compound  space group  case  functional  result  measured
AlGaMgO$_4$  R3m, #160  -1.2% biaxial strain in the (11-20) plane  PBEsol  cell parameter a 3.128 Å; c lattice constant 25.02 Å; ρ 4.292 g/cm³; mean NN distance 1.916 Å; minimum first-shell distance around O 1.818 Å; longest center-to-vertex distance in the O coordination polyhedron 2.047 Å  -
RuCo$_3$Si$_8$  R$\bar{3}$m, #166  at 7.5 GPa  PBE  cell parameter a 3.737 Å; c lattice constant 38.34 Å; ρ 5.399 g/cm³; mean NN distance 2.283 Å; minimum first-shell distance around Si 2.233 Å; longest center-to-vertex distance in the Si coordination polyhedron 2.677 Å  -
YGaAlN$_3$  Imm2, #44  +0.8% biaxial strain in the (001) plane  PBEsol  cell parameter a 3.100 Å; length of lattice vector b 4.623 Å; c lattice constant 9.205 Å; ρ 5.730 g/cm³; mean NN distance 2.091 Å; minimum first-shell distance around Y 2.305 Å  -
Sn$_2$NBr  -  nanosheet  PBE  cell parameter a 3.682 Å; length of lattice vector b 4.742 Å; mean NN distance 2.386 Å; geometric thickness (center to center of the outermost atoms) 8.629 Å; minimum first-shell distance around N 2.228 Å; longest center-to-vertex distance in the N coordination polyhedron 2.290 Å  -
C54 titanium disilicide  Fddd, #70  -  PBEsol  cell parameter a 4.757 Å; length of lattice vector b 8.169 Å; c lattice constant 8.510 Å; ρ 4.179 g/cm³; mean NN distance 2.524 Å; minimum first-shell distance around Si 2.517 Å  a = 4.8, b = 8.27, c = 8.55 Å (quoted from Rosenkranz and Frommeyer, on the paper's own axes), density 4.12 g/cm³ (X-ray density)
Bi$_2$MoO$_6$  Cmce, #64  at 12 GPa  PBEsol  cell parameter a 5.264 Å; length of lattice vector b 15.35 Å; c lattice constant 5.353 Å; ρ 9.367 g/cm³; mean NN distance 2.042 Å; minimum first-shell distance around Mo 1.853 Å  Bi2MoO6 (γ, Pca21) at ambient pressure: density 8.25 g/cm³ (X-ray density, X-ray diffraction)
MoReTe$_4$  P$\bar{6}$m2, #187  -  rev-vdW-DF2  cell parameter a 3.592 Å; c lattice constant 13.71 Å; ρ 8.593 g/cm³; mean NN distance 2.718 Å  -
In$_6$PAs$_4$Sb  Pm, #6  -1% biaxial strain in the (001) plane  r2SCAN  cell parameter a 7.460 Å; length of lattice vector b 4.305 Å; c lattice constant 10.72 Å; ρ 5.505 g/cm³; mean NN distance 2.620 Å; minimum first-shell distance around As 2.601 Å  -